formula, symmetry, system, measured, method, remark, net magnetic moment [μB per atom]
vanadium dibromide, "P-3m1, trigonal", -, -, r2SCAN+D3(BJ), -, 1.00
Rh2Ni3, "Immm, orthorhombic", -1.5% biaxial strain in the (100) plane, -, PBEsol, doubtful: two programs disagree under PBEsol, 0.00
NiMn, "R-3m, rhombohedral", -, -, r2SCAN, -, 2.07
CaMgAgEu, "F-43m, cubic", -, -, LDA+U+SOC, not the ground state, 1.81
Cd3Mn3Se4Te2, "P3m1, trigonal", -, -, HLE17, not the ground state, 1.25
Fe7Ni, R-3m, -, -, AM05, -, 2.33
NbReSeTe3, P3m1, -, -, PBEsol+SOC, "doubtful: a missing or small moment may come from starting with too little spin, or none", 0.03
CoPdAg2In, "P3m1, trigonal", +2.4% biaxial strain in the (0001) plane, -, r2SCAN, -, 0.43
Fe2Pd3Zn, "P4/mmm, tetragonal", -, -, AM05, -, 1.12
MnBeZn2O4, I-42m, -1.6% uniaxial strain along [110], -, r2SCAN, -, 0.62
NiPt, R-3m, on the lattice of RuPt, "unstrained Ni0.5Pt0.5 (alloy, Fm-3m): saturation moment per atom 0.22 μB (average moment per atom)", r2SCAN, -, 0.57
Co2PtNi, "I4/mmm, tetragonal", -2% biaxial strain in the (100) plane, -, HISS, "doubtful: the run may have ended in a false, metastable or unconverged electronic or spin state", 1.35
NaMoTl2F6, "Fm-3m, cubic", "+2% biaxial strain in the (111) plane, other dimensions held", -, r2SCAN, -, 0.30
γ′-TiCo3, -, +0.75% biaxial strain in the (001) plane, -, rSCAN, doubtful, 0.69
ZrV2N3, "P4/mmm, tetragonal", on the lattice of ZrTi2N3, -, LDA, -, 0.08
Mn2Ge, "P63/mmc, hexagonal", -0.5% biaxial strain in the (0001) plane, -, LDA, -, 1.67
HfTaMn2, "P4/mmm, tetragonal", -, -, PBEsol, doubtful: it relaxed to a cell whose proportions differ from the given one's by over 8%, 0.09
MnNi3Ga2, "P-3m1, trigonal", -, -, HSEsol, -, 0.96
B19 TiAu, Pmma, +1.5% biaxial strain in the (001) plane, -, r2SCAN+rVV10, -, 0.58
Heusler VCo2Al, -, -, saturation moment per atom 0.4875 μB, SCAN+rVV10, -, 0.50
YMn2O6, "P-31m, trigonal", -, -, BEEF-vdW, -, 0.56
TiNbCoSi2, "I-4m2, tetragonal", at 5 GPa, -, LDA, -, 0.28
K3MgCoBiO6, "C2, monoclinic", -, -, PBEsol+SOC, -, 0.25
ZrVSe2Te2, "P2/m, monoclinic", on the lattice of ZrHfSe2Te2, -, r2SCAN+rVV10, -, 0.21